In the lab, unstrained ZnO (P63mc) shows a volume of 11.90 Å³/atom (298 K, diffraction). At the r2SCAN50 level, rock-salt zinc oxide (+1% uniaxial deformation along [001]) shows an atomic volume of 9.4 Å³ per atom.